{"formula": "Al3BC", "sg": "P63/mmc", "xc": "DFT-r2SCAN", "average volume per atom [Å3/atom]": 12.1}
{"formula": "wurtzite magnesium telluride", "xc": "r2SCAN+rVV10", "average volume per atom [Å3/atom]": 33.4, "observed": "volume 32.42 Å³/atom (diffraction)"}
{"formula": "Pd2CuSn4", "sg": "R-3m", "xc": "DFT-r2SCAN", "average volume per atom [Å3/atom]": 20.8}
{"formula": "Nd3Bi2O2", "sg": "I4/mmm", "xc": "r2SCAN+rVV10", "average volume per atom [Å3/atom]": 24.8}
{"formula": "MoOF2", "sg": "Cmcm", "xc": "r2SCAN+U+rVV10", "average volume per atom [Å3/atom]": 12.5}
{"formula": "HgGa2SiP4", "sg": "Pmn21", "xc": "DFT-HSE06", "average volume per atom [Å3/atom]": 20.8}
{"formula": "Pb3MgS4", "sg": "P4/mmm", "xc": "DFT-r2SCAN", "average volume per atom [Å3/atom]": 24.9}
{"formula": "Sc4SiTe3", "sg": "P2/c", "xc": "DFT-r2SCAN", "average volume per atom [Å3/atom]": 24.4}
{"formula": "ordered Rb1.5K0.5BaCu", "sg": "P-3m1", "xc": "DFT-r2SCAN", "average volume per atom [Å3/atom]": 58.3}
{"formula": "MoRuSi", "sg": "F-43m", "xc": "r2SCAN+rVV10", "average volume per atom [Å3/atom]": 16.0}
{"formula": "Be2Al2CSe3", "sg": "P-4m2", "xc": "DFT-r2SCAN", "average volume per atom [Å3/atom]": 16.8}
{"formula": "K4Ga4Sn12Ge7", "sg": "P-43n", "xc": "DFT-r2SCAN", "average volume per atom [Å3/atom]": 28.8}
{"formula": "GaSeCl", "sg": "Pnnm", "xc": "HSE06+D3", "average volume per atom [Å3/atom]": 24.5}
{"formula": "Ga2O3", "sg": "Immm", "xc": "r2SCAN+U", "average volume per atom [Å3/atom]": 10.2, "observed": "Ga2O3 (C2/m): volume 10.44 Å³/atom (273 K, diffraction)"}
{"formula": "Rb2Te2", "sg": "Pbam", "xc": "r2SCAN+rVV10", "average volume per atom [Å3/atom]": 38.6}
{"formula": "BeCN2", "sg": "I-42d", "xc": "r2SCAN+rVV10", "average volume per atom [Å3/atom]": 9.3}
{"formula": "BaZn2O3", "sg": "Immm", "xc": "DFT-r2SCAN", "average volume per atom [Å3/atom]": 13.3}
{"formula": "GeNbOI2Cl2F", "sg": "P1", "xc": "r2SCAN+D4", "average volume per atom [Å3/atom]": 27.1}
{"formula": "Al4As2S3", "sg": "P1", "xc": "r2SCAN+rVV10", "average volume per atom [Å3/atom]": 22.3}
{"formula": "Li3Y13O10N6", "sg": "R3m", "xc": "DFT-r2SCAN", "average volume per atom [Å3/atom]": 13.9}
{"formula": "ordered GeTe0.75S0.25", "sg": "R-3m", "xc": "r2SCAN+rVV10", "average volume per atom [Å3/atom]": 26.9}
{"formula": "Y6Cu11O24", "sg": "P-1", "xc": "r2SCAN+U", "average volume per atom [Å3/atom]": 11.1}
{"formula": "SbNOF6", "sg": "R3", "xc": "r2SCAN+rVV10", "average volume per atom [Å3/atom]": 13.1}
{"formula": "AlSi4C4N", "sg": "Cmc21", "xc": "DFT-r2SCAN", "average volume per atom [Å3/atom]": 10.4}
{"formula": "alpha-cadmium diphosphide", "xc": "HSEsol", "average volume per atom [Å3/atom]": 22.7, "observed": "volume 23.07 Å³/atom (diffraction)"}
{"formula": "CuInSiTe4", "sg": "I-4", "xc": "DFT-r2SCAN", "average volume per atom [Å3/atom]": 30.8}
{"formula": "zirconium molybdate", "sg": "C2/m", "xc": "rev-vdW-DF2", "average volume per atom [Å3/atom]": 15.9, "observed": "ZrMo2O8 (C2/c): volume 13.00 Å³/atom (diffraction)"}
{"formula": "HfTa3B8", "sg": "P6/mmm", "xc": "DFT-r2SCAN", "average volume per atom [Å3/atom]": 9.3}
{"formula": "CrFe3Si4", "sg": "P21", "xc": "DFT-r2SCAN", "average volume per atom [Å3/atom]": 11.3}
{"formula": "Ba2ScHfO6", "sg": "Fm-3m", "xc": "DFT-r2SCAN", "average volume per atom [Å3/atom]": 14.6}
{"formula": "Ni6Fe3S8", "sg": "R3m", "xc": "DFT-r2SCAN", "average volume per atom [Å3/atom]": 15.4}
{"formula": "24R-silicon carbide", "xc": "DFT-HSE06", "average volume per atom [Å3/atom]": 10.3, "observed": "volume 10.37 Å³/atom (24-layer polytype, diffraction)"}